Calculated properties

crystal; symmetry; system; observed; functional; result
orthorhombic manganese tetraboride (MnB4); Pnnm, no. 58; -; -; DFT (r2SCAN); "shear modulus 264 GPa; Young's modulus 602 GPa"
orthorhombic Ti2NiPd; Pmm2, no. 25; -; -; DFT (r2SCAN); volume 14.5 Å³ per atom
Zr3N4; Pnma; -; Zr3N4 (Pnma): Young's modulus = 171.5 GPa (film, mean of five paired hardness and modulus readings); DFT (r2SCAN); "shear modulus 97 GPa; Young's modulus 250 GPa"
triclinic IrWSe5; P-1, no. 2; -; -; r2SCAN+rVV10; "density 8.59 g/cm³; energy above competing phases 55 meV/atom; cohesive energy 4.61 eV/atom; states at Fermi level 0.20 per eV per atom"
CuSnOF7; P21/c; -; -; r2SCAN+rVV10; volume 12.7 Å³ per atom
Ti5FeSb6; P-3m1; (01-13) surface; -; DFT (r2SCAN); surface energy 1.12 J/m²
cubic Fe3Ni24Ge5; Pm-3m, no. 221; -; -; DFT (r2SCAN); "largest atomic moment 3.26 μB; magnetisation 0.63 T; size of the spin polarisation at Fermi level 52 %; lead of parallel spins over the best other order 38 meV per magnetic atom"
hexagonal pentatitanium trisilicide; -; -; bulk modulus = 140 GPa (single crystal, Hill average of elastic constants measured by resonance); the RPA on the bulk modulus (on r2SCAN's orbitals); bulk modulus by the RPA 141 GPa
Y2CuHfO6; P4/mmm; -; -; DFT (r2SCAN); "density 6.40 g/cm³; energy above competing phases 314 meV/atom; cohesive energy 6.49 eV/atom; states at Fermi level 0.56 per eV per atom"
trigonal Li6Ni2CuN3; P-3m1, no. 164; -; -; DFT (r2SCAN); energy of formation -0.38 eV per atom
orthorhombic SrZnTe2; P2_12_12_1, no. 19; -; -; DFT (r2SCAN); energy of formation -1.15 eV per atom
orthorhombic K2TiO2S; Cmcm, no. 63; temperature: 300; -; Boltzmann equation in r2SCAN+rVV10; "mean lattice thermal conductivity at 300 K by the Boltzmann equation in r2SCAN 2.69 W/(m K); lattice thermal conductivity in its worst direction at 300 K by the Boltzmann equation in r2SCAN 0.77 W/(m K); ratio of the best direction's lattice thermal conductivity to the worst's at 300 K by the Boltzmann equation in r2SCAN 8.32; mean width of the phonons, as a share of their frequency, at 300 K by the Boltzmann equation in r2SCAN 5.60 %; share of the lattice thermal conductivity that is tunnelling between modes at 300 K by the Boltzmann equation in r2SCAN 16.00 %"
trigonal Co2TaO6; P-31m, no. 162; -; -; DFT (r2SCAN); bulk modulus 282 GPa
Mg2CrH8; I-42m; -; -; DFT (r2SCAN); net moment 0.00 μB per atom
orthorhombic Mo3Al4B2; Cmmm, no. 65; -; -; DFT (r2SCAN); volume 12.8 Å³ per atom
monoclinic La5Ni2As; C2/c, no. 15; -; -; DFT (r2SCAN); "density 6.62 g/cm³; energy above competing phases 42 meV/atom; cohesive energy 4.55 eV/atom; states at Fermi level 0.88 per eV per atom"
tetragonal TiCrMnC; P4/nmm, no. 129; -; -; DFT (r2SCAN); "shear modulus 119 GPa; Young's modulus 260 GPa"
tetragonal CaMn4C3; P4/mmm, no. 123; -; -; DFT (PBEsol); "shear modulus 65 GPa; Young's modulus 171 GPa"
V4CrRh; Cm; -; -; DFT (r2SCAN); computed band gap 0.00 eV
triclinic Sc2SnO5; P-1, no. 2; -; -; r2SCAN+rVV10; volume 11.6 Å³ per atom
monoclinic MnCo8Ir3B4; Pm, no. 6; -; -; DFT (r2SCAN); "density 11.71 g/cm³; cohesive energy 5.62 eV/atom; states at Fermi level 0.668 per eV per atom"
K5SiN3; P-62m; -; -; DFT (r2SCAN); volume 22.3 Å³ per atom
CaAg2WS4; Imma; -; -; DFT (r2SCAN); "density 5.28 g/cm³; energy above competing phases 272 meV/atom; cohesive energy 4.18 eV/atom; states at Fermi level 0.24 per eV per atom"
orthorhombic Sr12Co4MnGa6IrAs6O18; C222, no. 21; -; -; DFT (r2SCAN); energy of formation -2.06 eV per atom